Within AM05, tetragonal manganese indium germanide (Mn2InGe) (P4/mmm) is found to have a magnetic moment of 0.94 μB/atom. cubic intermetallic TaFeIrAl (F-43m) was studied in revTPSS, where its magnetic moment equals 0.25 μB/atom. Within N12, orthorhombic intermetallic Co5Ga (Cmmm) is found to have a magnetic moment of 1.05 μB/atom. Heusler SnCo2Hf was studied in PBEsol+SOC, where its magnetic moment equals 0.50 μB/atom. As measured, it has a saturation moment per atom of 0.3925 μB. tetragonal manganese silver nitride (Mn3AgN) (P-4m2) was studied in AM05, where its magnetic moment equals 0.00 μB/atom. Within TM, cubic intermetallic W3Co (Pm-3n) is found to have a magnetic moment of 0.38 μB/atom. Within r²SCAN+rVV10, tetragonal intermetallic MnAu (P4/mmm) is found to have a magnetic moment of 0.00 μB/atom. Within LDA (VWN), hexagonal titanium nitride (TiN) (P-6m2) is found to have a magnetic moment of 0.00 μB/atom. orthorhombic intermetallic CoPtCu (Imm2) was studied in HSE06, where its magnetic moment equals 0.86 μB/atom. rhombohedral rubidium osmium fluoride (RbOsF6) (R-3m) was studied in MS-B86bl, where its magnetic moment equals 0.38 μB/atom. Within PBEsol, hexagonal cesium neodymium sulfide (CsNdS2) (P63/mmc) (at 2 GPa) is found to have a magnetic moment of 0.75 μB/atom. Within r2SCAN, monoclinic intermetallic MnSnNi10 (C2/m) is found to have a magnetic moment of 0.76 μB/atom. cubic intermetallic VRuCuZn (F-43m) was studied in WC, where its magnetic moment equals 0.08 μB/atom. Within HSE06, trigonal intermetallic CoPd2In2 (P3m1) is found to have a magnetic moment of 0.41 μB/atom. monoclinic barium copper nickel oxide (Ba2CuNiO4) (C2/m) (ε_biax = -2% in the (001) plane) was studied in TASK, where its magnetic moment equals 0.12 μB/atom. Within MS2, rhombohedral potassium ruthenium fluoride (KRuF6) (R-3) is found to have a magnetic moment of 0.38 μB/atom.